Computed values

| Crystal | Space group | System | Theory | Remark | Result | measured |
|---|---|---|---|---|---|---|
| Mg6ZnO7 | R-3m | - | HSE06 | - | theoretical band gap 5.40 eV | - |
| ordered In0.4Al0.6P | I-4m2 | constrained to the In2Al3As5 lattice | r2SCAN0 | - | theoretical band gap 2.97 eV | - |
| MgScCu2 | P6_3/mmc | - | PET-OMAD-S (machine-learned potential) | - | volume 16.2 Å³/atom | - |
| Zn3PI3 | Pm | -3.6% [100] uniaxial strain, lateral dimensions fixed | r²SCAN | without LO-TO splitting | highest zone-center phonon 389 cm-1 | - |
| Al2SbBi | I-42d | - | LDA | - | formation energy -0.05 eV/atom | - |
| HgPbS | P3m1 | on the lattice of HgSnS | LDA | - | density of states within about 0.2 eV of the Fermi level 0.238 states/eV per atom; mean Fermi velocity 8.173 10⁵ m/s | - |
| V2FeNi9 | Immm | - | MACE-MPA-0 (machine-learned potential) | - | bulk modulus 212 GPa | - |
| BiSbO4 | I4_1/a | constrained to the BiVO4 lattice | r²SCAN | without LO-TO splitting | highest zone-center phonon 765 cm-1 | unstrained BiSbO4 (C2/c): highest zone-centre phonon 783 cm⁻¹ (powder, Raman) |